ScFeB2 [Pnma, #62] by r²SCAN -> theoretical band gap 0.00 eV
CaY3Al8 [R3m] by r²SCAN -> total magnetic moment per atom 0.00 μ_B/atom
NiFeTi3Mo17S39(001) surface [P1, #1] by r²SCAN -> H2O adsorption energy ΔE_ads in the molecular state from r2SCAN -1.11 eV
ZrGeO4 [I41/a] by r²SCAN -> volume per atom 10.5 Å^3/atom [experiment: volume = 10.41 Å³/atom (diffraction)]
Mg4Pd5Sb4 [P-43m, #215] by r2SCAN+rVV10 -> elastic shear modulus 38 GPa, Young's modulus (Y) 100 GPa
CdGa32Al3N36 [P3m1, #156] by r²SCAN (remark: the magnetic order is undecided) -> total magnetic moment per atom 0.01 μ_B/atom
CsIn2Sb3 [Pm, #6] by r2SCAN+rVV10 -> ρ_calc 5.12 g/cc, formation energy with respect to competing phases 60 meV/atom, E_coh 2.73 eV/atom, density of states at the Fermi level 0.08 per eV per atom
MoHg7As6P6O [P1, #1] by r2SCAN+rVV10 -> elastic shear modulus 8 GPa, Young's modulus (Y) 21 GPa